At the DFT-r2SCAN level, ordered Ge<sub>0.5</sub>Si<sub>0.5</sub>O<sub>2</sub> (Cmmm, No. 65) (at a pressure of 9 GPa) shows a volume per atom of 8.3 Å³ per atom.
According to DFT-PBEsol, Mg1 O4 Ru1 (Pnc2, No. 30) has a volume per atom of 10.5 Å³ per atom.
According to DFT-PBEsol, La1 N1 Pd1 Si1 (P4/nmm, No. 129) has a volume per atom of 16.3 Å³ per atom.
At the PBEsol+D3(BJ) level, Ag2 Cd1 Ge1 S4 (I-42m, No. 121) (+2% uniaxial deformation along [100]) shows a volume per atom of 22.0 Å³ per atom.
At the DFT-PBEsol level, Cu1 La1 S3 Sn1 (P2<sub>1</sub>/m, No. 11) ((001) biaxial strain, ε = +2%) shows a volume per atom of 23.1 Å³ per atom.
According to DFT-PBEsol, SrIrZn2 (R3m) (-3% biaxial strain in the (0001) plane) has a volume per atom of 20.7 Å³ per atom.
At the DFT-PBEsol level, CaAu3SnGe (P-6m2) shows a volume per atom of 21.5 Å³ per atom.
According to DFT-r2SCAN, B1 In3 P4 (R3m, No. 160) has a volume per atom of 22.3 Å³ per atom.
According to DFT-r2SCAN, I6 In1 Se1 Tl1 (I-4, No. 82) has a volume per atom of 39.1 Å³ per atom.
At the SevenNet-l3i5 (machine-learned potential) level, Co2 Ga1 Y3 (P4/mmm, No. 123) ((001) biaxial strain, ε = -1.5%) shows a volume per atom of 20.0 Å³ per atom.
At the PET-MAD-S 1.6 (machine-learned potential) level, Cd3 Mg1 S3 Se1 (P3m1, No. 156) (at a pressure of 3 GPa) shows a volume per atom of 24.3 Å³ per atom.
According to DFT-PBEsol, Fe3 Mn4 Ni1 (P4/mmm, No. 123) has a volume per atom of 10.9 Å³ per atom.
At the DFT (LDA) level, antifluorite magnesium silicide (-1.2% uniaxial deformation along [001]) shows a volume per atom of 20.6 Å³ per atom. Experiment gives unstrained Mg2Si (Fm-3m) a volume of 21.22 Å³/atom (diffraction).
At the rSCAN level, Al1 As1 Ga1 P1 (R3m, No. 160) (-1% uniaxial deformation along [0001]) shows a volume per atom of 21.6 Å³ per atom.
According to HSE06+D3, Ga1 Ge3 H12 N1 (R3m, No. 160) has a volume per atom of 12.9 Å³ per atom.
According to PET-OMAD-S (machine-learned potential), ordered Ga<sub>0.6</sub>Al<sub>0.4</sub>N (I-4m2, No. 119) (at a pressure of 2 GPa) has a volume per atom of 10.9 Å³ per atom.